Calculated properties

Calculations on a Br_S center in Ag4TeO4S (P213, No. 198) (on 1 of 4 sublattice sites) with GGA-PBEsol yield a theoretical maximum bandgap in the neighbourhood of the Fermi energy of 0.631 eV and a theoretical gap between the highest occupied and lowest unoccupied levels of 0.000 eV.
With r²SCAN, we obtain for a V_O^× center in CoIrLaO6 (P312, No. 149) (27-atom host supercell) a maximum displacement of a host atom from its unrelaxed position of 0.215 Å.
With LDA, we obtain for NiRu3Zr2Ge3 (Amm2, No. 38) an electronic DOS in a window of about ±0.4 eV centered on the Fermi energy of 0.664 states/eV per atom.
In experiments on Cs3HSe2O8 (C2/m), a = 10.903, b = 6.39, c = 8.452 Å (295 K, on the paper's own axes). Calculations on Cs3HSe2O8 phase III with HSE yield an a-axis length of 11.43 Å, a lattice parameter b of 6.353 Å, a unit-cell parameter c of 8.838 Å and a lattice angle β of the conventional cell of 116.0 °.
With rVV10, we obtain for a sheet of ordered WSe0.5Te1.5 (P2/m, No. 10) (2-layer slab) a reciprocal of the direction-averaged inverse hole effective mass of 1.638 m_0.
With optB88-vdW, we obtain for the (110) face of PdSrTe (I41md, No. 109) (18.8 Å thick layer) an E_vac − E_CBM of 3.46 eV.
With r2SCAN+D3(BJ)-ATM, we obtain for a Hg_Ga center in Al3Ga2Sr2Ba (P63/mmc, No. 194) (on 1 of 8 sublattice sites) (remark: doubtful) a substitution energy E_sub of 0.09 eV.
With r2SCAN+rVV10, we obtain for AlZn2Y2 (P4/mbm, No. 127) a formation enthalpy of -0.45 eV atom⁻¹.
Calculations on the (110) surface of MnPdGa2 (P4/mmm) (7.9 Å film) with GGA-PBEsol yield a specific surface energy of 1.45 J/m2.
Calculations on the (010) face of AuPdCs2O4 (Amm2, No. 38) (13.0 Å thick layer) with BLYP yield a theoretical band-gap energy of 0.00 eV.
Calculations on a B_i^× center in PdCuLaSb2 (P4/nmm, No. 129) (40-atom host supercell) with r2SCAN+D3(BJ) yield an electronic DOS in a window of about ±0.4 eV centered on the Fermi energy of 0.329 states/eV per atom.
Calculations on an As_Te center (next to 4 Ge and 2 Sn) in Sn3Ge3Se4Te2 (Cm, No. 8) (on 1 of 6 sublattice sites) with r²SCAN (remark: doubtful) yield a substitution energy E_sub of 0.53 eV.
With GGA-PBEsol, we obtain for Ti3Mo2 (R-3m) an electronic DOS in a window of about ±0.2 eV centered on the Fermi energy of 1.274 states/eV per atom, a GH of 56.47 GPa, a modulus of elasticity (Hill average) of 151.9 GPa, a second-order elastic constant C11 of 240.2 GPa, a second-order elastic constant C12 of 141.8 GPa and a second-order elastic constant C13 of 110.1 GPa.
Calculations on the (100) surface of HfNb2CN2 (I4mm) (9.4 Å film) with r²SCAN yield a theoretical band-gap energy of 0.00 eV.
With r²SCAN, we obtain for Ga2InPtLa (P4/nmm, No. 129) an atomic volume of 21.6 A^3/atom.
With HSE12s+SOC, we obtain for a (11-20) film of CaLa2P (about 8 Å thick (on the ordered crystal's own axes)) a theoretical band-gap energy of 0.00 eV.
Calculations on the (010) face of ordered Cd0.6Zn0.4Te (Cm, No. 8) (4.5 Å thick layer) with r2SCAN+rVV10 yield an E_vac − E_CBM of 3.15 eV.
With PET-OMat-S (machine-learned potential), we obtain for the (10-10) face of Ga2Ni2ScLa (P-3m1, No. 164) (7.4 Å thick layer) (remark: doubtful: the cells may differ in a second way, such as a distortion that only some of them made, so their differences needn't come from the stated change) a specific surface energy of 1.02 J/m2.
Calculations on a Pd_Pt center (4-fold site) in AlPt3Ca2Si4 (C222, No. 21) (on 1 of 9 sublattice sites) with GGA-PBEsol yield a substitution energy E_sub of 0.34 eV.
With LDA, we obtain for Al2B3P4As (R3m) a reciprocal of the direction-averaged inverse hole effective mass of 0.393 m_0.
With LDA, we obtain for a S_O center (site 1 of 2) in TaInMn2O6 (R3, No. 146) (on 1 of 24 sublattice sites) a net magnetic moment of the simulation cell (spin only) of 0.000 μ_B and a largest atomic spin magnetic moment of 4.442 μ_B.
With MACE-MPA-0 (machine-learned potential), we obtain for ZnCd2S2Te (Cm, No. 8) an atomic volume of 27.5 A^3/atom.
With GGA-PBEsol, we obtain for Pd6Au5Ag (P2/m) an electronic DOS in a window of about ±0.4 eV centered on the Fermi energy of 0.837 states/eV per atom, a GH of 50.00 GPa, a modulus of elasticity (Hill average) of 137.6 GPa, a Poisson's ratio νH in the Hill approximation of 0.376, a vL (polycrystal) of 4.057 km s⁻¹ and a polycrystalline shear wave velocity of 1.808 km s⁻¹.
Calculations on SnHfS3Se (Imm2, No. 44) with r²SCAN yield an electron band mass of 0.26 m_0.
With HSE, we obtain for a Cl_F center in Tl2ScLiF6 (Fm-3m, No. 225) (on 1 of 18 sublattice sites) a mean dopant-site bond length (CN = 2) of 2.540 Å and a relative change in volume per atom of 5.727 %.
With r²SCAN, we obtain for InAlMg5Ca (C2/c, No. 15) a formation enthalpy of -0.13 eV atom⁻¹.
Calculations on a Li_Te center (site 3 of 5) in Ga7Te10 (R32, No. 155) (on 1 of 20 sublattice sites) with PET-OMat-S (machine-learned potential) yield a substitution energy E_sub of -0.27 eV.
With HSE, we obtain for Tl3Cs2I5 (C2/m, No. 12) a mean bond length at the I site for 2-fold coordination of 3.481 Å.
With HSE, we obtain for the (001) face of InHBr (C2/m, No. 12) (13.4 Å thick layer) an ionisation energy of 5.56 eV.
With SCAN+rVV10, we obtain for NaLiZnO2 (C2/m) (remark: doubtful: it includes the strain energy of another functional's geometry) a formation enthalpy of -1.77 eV atom⁻¹.
Calculations on Al2Fe3Ge (P63/mmc, No. 194) with GGA-PBEsol yield a second-order elastic constant C13 of 101.5 GPa, a second-order elastic constant C33 of 349.2 GPa, a second-order elastic constant C44 of 47.56 GPa, a largest atomic spin magnetic moment of 1.519 μ_B, a Poisson's ratio νH in the Hill approximation of 0.316 and a vL (polycrystal) of 6.535 km s⁻¹.
With HISS+SOC, we obtain for the (100) face of PtCa2O4 (Pbam, No. 55) (5.7 Å thick layer) (remark: doubtful: it includes the strain energy of another functional's geometry) a specific surface energy of 2.05 J/m2.